Calculations on Cu2SnSTeSe (space group P21, No. 4) with PET-MAD-S 1.6 (machine-learned potential) yield an atomic volume of 23.9 A^3/atom.

Calculations on La2OSeF2 (space group R-3m, No. 166) with SevenNet-l3i5 (machine-learned potential) yield an atomic volume of 18.6 A^3/atom.

With rev-vdW-DF2, we obtain for HfSi7 (space group Fm-3m, No. 225) an atomic volume of 15.4 A^3/atom.

With revTPSS, we obtain for PbSn3Te2Se2 (space group Cmmm, No. 65) an atomic volume of 30.0 A^3/atom.

Calculations on Pb2Zn3S2Se3 (space group R3m, No. 160) with PBE0 yield an atomic volume of 27.0 A^3/atom.

With PET-OMAD-S (machine-learned potential), we obtain for RbNaCa2AsSb (space group P4mm, No. 99) an atomic volume of 34.5 A^3/atom.

Calculations on ordered AlP0.75As0.25 (space group Amm2, No. 38) with optB86b-vdW yield an atomic volume of 21.3 A^3/atom.

With DFT (PBEsol), we obtain for Ni3Fe (space group I4/mmm) an atomic volume of 10.6 A^3/atom. In experiments on Ni3Fe (Pm-3m), the volume is 11.14 Å³/atom (diffraction).

Calculations on Li2BaTiO4 (space group I-42m) with DFT (r2SCAN) yield an atomic volume of 13.3 A^3/atom.

Calculations on InGaAl2P4 (space group Pmm2, No. 25) with PET-MAD-S 1.6 (machine-learned potential) yield an atomic volume of 21.6 A^3/atom.

With DFT (LDA), we obtain for GaAl4N2P3 (space group I-4m2, No. 119) an atomic volume of 15.4 A^3/atom.

With optB88-vdW, we obtain for BaAu2 (space group P6/mmm, No. 191) an atomic volume of 28.4 A^3/atom. Experimentally, it has a volume of 27.44 Å³/atom (diffraction).